Calculated properties

formula, space group, system, method, remark, result, experimental value
Ag8SbAs3, "Amm2, no. 38", -, PBE+D3, -, electronic density of states near the Fermi level (within about 0.4 eV) 0.378 states/eV per atom, -
InS, I4/mcm, -, LDA, -, atomic volume 23 Å^3/atom, InS (Pnnm): volume 23.29 Å³/atom (diffraction)
Ge5Si3, P3m1, at 6 GPa, PBEsol, -, atomic volume 20 Å^3/atom, -
CSi2, Cm, -, PBEsol, -, calculated band gap 0.0 eV, -
Zr6AlSiC4, "P-6m2, no. 187", -, PET-OMat-S (machine-learned potential), -, VRH shear modulus G 101.9 GPa; VRH Young's modulus 249.1 GPa; elastic constant C11 290.7 GPa; elastic constant C12 84.60 GPa; elastic constant C13 81.11 GPa; elastic constant C33 274.2 GPa, -
SnSi, "Pmma, no. 51", -, PBEsol, -, electronic density of states near the Fermi level (within about 0.2 eV) 0.152 states/eV per atom, -
ZrWSiN, "R3m, no. 160", under 10 GPa pressure, LDA, -, calculated band gap 0.0 eV, -
LiBiV4O12, "P-1, no. 2", under 2.5 GPa pressure, LAK, doubtful, electron band mass 2.95 m_0, -
SnPbSe2, -, 2D form, HSE06, -, calculated Eg (direct) 1.562 eV, -
TiGeSi2O8, "P3m1, no. 156", -, r2SCAN, doubtful, mh* (harmonic average over directions) 1.899 m_0, -
Pb2SeTe, "C2/m, no. 12", "50% unlike-species pairs, P2/m ordering", PBE, -, calculated band gap 0.6 eV, "PbSe0.5Te0.5 (alloy, Fm-3m): band gap 0.3 eV (300 K, optical gap)"
LaCuGe, P63/mmc, -, rSCAN, doubtful, electronic density of states near the Fermi level (within about 0.2 eV) 0.176 states/eV per atom, -
Al4As3Sb, "R3m, no. 160", (0001) plane strained biaxially by +2%, GFN1-xTB (tight binding), -, atomic volume 23 Å^3/atom, -
Ca3BN2Br3, "R32, no. 155", +3% biaxial (0001) strain at constant perpendicular cell length, r2SCAN, -, mean nearest-neighbor separation 2.229 Å; distance from calcium to the closest atom in its first coordination shell 2.327 Å; maximum distance from Ca to its first-shell neighbors 2.383 Å, -
NbHfO4, "Cmmm, no. 65", -, PBE, -, atomic volume 12 Å^3/atom, -
SrEu2BiSb4, I4/mcm, -, PBE+U, -, atomic volume 33 Å^3/atom, -
Hf2Zr2Si3Ge, Pm, -, PBE, doubtful: it includes the strain energy of another functional's geometry, ΔEf -0.8 eV atom⁻¹, -
ZnN2O6, "Pa-3, no. 205", -, SevenNet-0 (machine-learned potential), -, atomic volume 12 Å^3/atom, -
orthorhombic silicon disulfide, -, -, PBE+D3(BJ), -, calculated Eg (direct) 2.998 eV, -
ferroelectric lithium niobate, "R3c, no. 161", "-3% uniaxial deformation along [1-100], cell otherwise fixed", PBEsol, -, mh* (harmonic average over directions) 1.920 m_0; strain energy 6.293 meV per atom; tension-positive uniaxial stress -6.571 GPa, -
Mg3PbF8, "Cmmm, no. 65", -, PET-MAD-S 1.6 (machine-learned potential), -, ΔEf -3.3 eV atom⁻¹, -
LiDySe2, "R-3m, no. 166", -, PBEsol, -, mass density 6.123 g/cm^3; mean nearest-neighbor separation 2.802 Å; lattice constant a 4.012 Å; unit-cell parameter c 19.11 Å; mean distance between the dysprosium site and the 6 closest atoms 2.830 Å, -
InGa3Al2N6, "P-4m2, no. 115", (110) plane strained biaxially by -0.75%, PBE, -, relative change in the (110) interplanar spacing 0.786 %, -
GaBBi2, "P-4m2, no. 115", under 4 GPa pressure, PET-OMat-S (machine-learned potential), -, atomic volume 25 Å^3/atom, -
CdZnTe2, P-4m2, -, PET-MAD-S 1.6 (machine-learned potential), -, atomic volume 32 Å^3/atom, -
potassium niobate, "P4mm, no. 99", (001) plane strained biaxially by +1.5%, GW (G0W0 from PBE), -, calculated band gap 2.5 eV, -
LaLuTa2O8, "P2, no. 3", at the lattice parameters of YLuTa2O8, HSE06, -, calculated Eg (direct) 5.775 eV, -
AlB5Sb6, Pm, -, rev-vdW-DF2, -, mass density 5.599 g/cm^3; mean nearest-neighbor separation 2.316 Å; lattice constant a 6.657 Å; unit cell dimension b 3.803 Å; unit-cell parameter c 9.758 Å; lattice parameter β (conventional cell) 103.0 deg, -
Eu2ZnSe3, "I4/mmm, no. 139", -, r2SCAN, -, net magnetization 2.3 μB per atom, -
Ba2Zr2Se3Te3, "P-6m2, no. 187", -, PBEsol, -, electronic density of states near the Fermi level (within about 0.2 eV) 0.342 states/eV per atom, -
CdZnS2, "P3m1, no. 156", under 6 GPa pressure, r²SCAN+SOC, -, mh* (harmonic average over directions) 0.587 m_0, -
Au6CdZrSe6, "R3, no. 146", +1.5% biaxial (0001) strain at constant perpendicular cell length, LDA, -, calculated band gap 0.5 eV, -